Simulation summary

When the (211) surface of spinel MgIn<sub>2</sub>S<sub>4</sub> is calculated with r²SCAN, the surface energy is 0.61 J/m^2. When triclinic Al3 N5 Sr3 (P-1, triclinic) is calculated with HSE06, the net magnetic moment μ is 0.00 μB/atom. We ran r2SCAN+U fit to orders, Monte Carlo on double perovskite Ca<sub>2</sub>CoTeO<sub>6</sub> (transition: Néel) and found that its Néel temperature from energy mapping is 10 K. Measurements on Ca2CoTeO6 (P21/c) find a Néel temperature of 10 K (on a powder). When rhombohedral Pd3 Se8 (R-3, rhombohedral) is calculated with r²SCAN, the net magnetic moment μ is 0.00 μB/atom.